Calculated properties

Calculations on IrAg [Pm-3m] with PET-OMat-S (machine-learned potential) yield an energy of formation of 0.78 eV/atom.

Calculations on the Y-Au-Mg compound Y$_{2}$AuMg [Fm-3m, #225] with PET-MAD-S 1.6 (machine-learned potential) yield a bulk modulus of 59 GPa.

Calculations on AuZnGa2 [Cmcm] with r2SCAN+SOC (remark: doubtful: it includes the strain energy of another functional's geometry) yield an energy of formation of -0.12 eV/atom.

Calculations on the Pt-Cu compound Pt$_{7}$Cu [Fm-3m, #225] ((001)-plane biaxial strain: +2%) with r2SCAN yield a density of 19.64 g/cm³, a mean distance to the nearest neighbour of 2.755 Å, a shortest distance from Cu to its first shell of neighbours of 2.755 Å, a longest distance from Cu to its first shell of neighbours of 2.817 Å and a strain normal to the (001) plane of -2.556 %. Experiment gives unstrained Pt7Cu (kitagohaite, Ca7Ge type, Fm-3m) a density of 19.958 g/cm³ (calculated from X-ray cell).

With HSE06, we obtain for MnFe6 [C2/m] (+2% uniaxial strain along [010]) (remark: not the ground state; doubtful: it relaxed to a cell whose proportions differ from the given one's by over 8%) a density of states within about 0.2 eV of the Fermi level of 0.402 states/eV per atom, a spin polarisation near the Fermi level of -47.63 %, a largest spin moment on one atom of 3.984 μB, an energy relative to the unstrained cell of 4.495 meV/atom and a uniaxial stress, positive in tension of 5.037 GPa.

Calculations on tetragonal tungsten bronze Nb$_{5}$LaK$_{2}$O$_{15}$ [P4/mbm, #127] ((001)-plane biaxial strain: -3.6%) with DD-PBE0 yield a computed band gap of 3.46 eV.

With r2SCAN, we obtain for NaAu3ZrTe4 [Imm2] (remark: doubtful) a hole mass (harmonic mean over directions) of 0.515 m_e.

With G0W0+BSE, we obtain for NaP$_{3}$O$_{8}$ [C2/m, #12] ([001] axis strained uniaxially by -3%) a binding energy of the lowest direct exciton of 1.453 eV and a refractive index at 589 nm with excitons of 1.606.

Calculations on ordered Lu$_{2}$In$_{0.5}$Ga$_{0.5}$N [P-6m2, #187] with PET-OMat-S (machine-learned potential) yield a shear modulus (Hill average) of 61.41 GPa, a Young's modulus (Hill average) of 151.0 GPa, an elastic constant C11 of 177.0 GPa, an elastic constant C12 of 55.43 GPa, an elastic constant C13 of 48.95 GPa and an elastic constant C33 of 175.0 GPa.

With PBEsol, we obtain for the Ru-Pt compound Ru$_{7}$Pt [Fmm2, #42] ([010] axis strained uniaxially by -2%) a density of states within about 0.2 eV of the Fermi level of 0.836 states/eV per atom, an energy relative to the unstrained cell of 10.87 meV/atom and a uniaxial stress, positive in tension of -12.68 GPa.

With r2SCAN, we obtain for MgSiO$_{3}$ [P2$_{1}$/c, #14] ((100)-plane biaxial strain: +3%) a lattice constant a of 18.04 Å, a lattice constant b of 9.086 Å, a lattice constant c of 5.337 Å, a density of 3.050 g/cm³, a mean distance to the nearest neighbour of 1.700 Å and a shortest distance from Si to its first shell of neighbours of 1.594 Å. Measurements on unstrained MgSiO3 (enstatite, Pbca) find a density of 3.19 g/cm³ (initial density before shock).

With r2SCAN, we obtain for the Zr-Au compound Zr$_{5}$Au$_{3}$ [P4/mmm, #123] an energy of formation of -0.47 eV/atom.

With PBEsol, we obtain for SnCdS$_{2}$ (tin cadmium sulfide) [R-3m, #166] (under an applied pressure of 1.5 GPa) a volume of 21.2 Å³/atom.

Calculations on ordered CaMgSi$_{0.75}$Ge$_{0.25}$ [I4mm, #107] ((001)-plane biaxial strain: +0.5%) with mBJ yield a computed smallest direct gap of 0.327 eV.

Calculations on Co$_{6}$Ga$_{5}$Ge (cobalt gallium germanide) [Cmmm, #65] ((001)-layered antiferromagnetic order) with OFR2 yield a net moment of 0.00 μB/atom.

Calculations on Sb$_{4}$TeSe$_{3}$Cl$_{4}$ [P3m1, #156] with HSE06+D3 yield a computed smallest direct gap of 1.659 eV and a hole mass (harmonic mean over directions) of 1.036 m_e.

With LDA, we obtain for a freestanding sheet of ScSbSe$_{3}$ (+0.8% in-plane biaxial strain) a computed band gap of 1.04 eV.

Calculations on Ruddlesden-Popper Sr2SnO4 [I4/mmm] (at 6 GPa) with r2SCANh yield a computed band gap of 4.86 eV. In experiments on Sr2SnO4 (Cmce) at ambient pressure, the optical gap is 4.6 eV (roughly, at an unstated temperature, by optical absorption).

With rSCAN, we obtain for B2 InPd a density of states within about 0.2 eV of the Fermi level of 0.315 states/eV per atom and a mean Fermi velocity of 11.01 10⁵ m/s.

With PET-OMat-S (machine-learned potential), we obtain for BiAg$_{3}$Rb$_{2}$KSb [R3m, #160] a shear modulus (Hill average) of 4.83 GPa, a Young's modulus (Hill average) of 13.12 GPa, an elastic constant C11 of 24.64 GPa, an elastic constant C12 of 7.74 GPa, an elastic constant C13 of 10.78 GPa and an elastic constant C33 of 31.11 GPa.

Calculations on the Ti-Al compound TiAl$_{7}$ [Fm-3m, #225] ((001)-plane biaxial strain: +2%) with WC yield a density of states within about 0.2 eV of the Fermi level of 0.651 states/eV per atom, an energy relative to the unstrained cell of 5.601 meV/atom and a mean in-plane stress, positive in tension of 2.600 GPa.

With PBEsol, we obtain for Sc4BSb2 [I4/mmm] (-3% biaxial strain in the (100) plane, other dimensions held) a density of states within about 0.2 eV of the Fermi level of 0.640 states/eV per atom, an energy relative to the unstrained cell of 28.14 meV/atom and a mean in-plane stress, positive in tension of -7.567 GPa.

With PBEsol, we obtain for ZnNi3S4 [P-43m] an energy of formation of -0.29 eV/atom.

Calculations on Ge$_{4}$Sb$_{2}$S$_{7}$ [R-3m, #166] ([1-100] axis strained uniaxially by -1%) with rev-vdW-DF2 yield an energy relative to the unstrained cell of 0.643 meV/atom and a uniaxial stress, positive in tension of -0.893 GPa.

With vdW-DF-cx, we obtain for Rb$_{2}$LaInO$_{4}$ (rubidium lanthanum indium oxide) [P2/m, #10] a lowest optical phonon at the zone centre (negative if imaginary) of 70.03 cm⁻¹.

Calculations on Zr$_{3}$Si$_{4}$C$_{7}$ [R3m, #160] with SOGGA (remark: doubtful: it includes the strain energy of another functional's geometry) yield an energy of formation of 0.00 eV/atom.

Calculations on CsSrH$_{3}$ (cesium strontium hydride) [Pm-3m, #221] (uniaxially strained by +2% along [001], zero transverse strain) with PBEsol yield a mean distance to the nearest neighbour of 2.610 Å, a shortest distance from Cs to its first shell of neighbours of 3.396 Å and a longest distance from Cs to its first shell of neighbours of 3.430 Å.

With r2SCAN+rVV10, we obtain for NbSnPt$_{2}$S$_{8}$ (niobium tin platinum sulfide) [P2/m, #10] a density of 5.840 g/cm³, a mean distance to the nearest neighbour of 2.440 Å, a lattice constant a of 6.280 Å, a lattice constant b of 3.536 Å, a lattice constant c of 10.99 Å and a β of the conventional cell of 90.44 °.

Calculations on BaGa$_{2}$Te$_{4}$ (barium gallium telluride) [Cccm, #66] (in the SrGa$_{2}$Te$_{4}$ lattice) with r2SCAN yield a hole mass (harmonic mean over directions) of 0.582 m_e.

Calculations on the Mo-Ir-Ni compound MoIrNi [P2$_{1}$/m, #11] with HSE06 yield a density of states within about 0.2 eV of the Fermi level of 0.551 states/eV per atom.

Calculations on the Mo-Zn compound Mo$_{3}$Zn [Pm-3n, #223] with r2SCAN yield a lattice constant a of 4.928 Å, a density of 9.804 g/cm³ and a mean distance to the nearest neighbour of 2.537 Å.

With PBEsol, we obtain for Ag$_{2}$SiSSe$_{2}$ [Cmc2$_{1}$, #36] a mean electron mass of 0.14 m_e.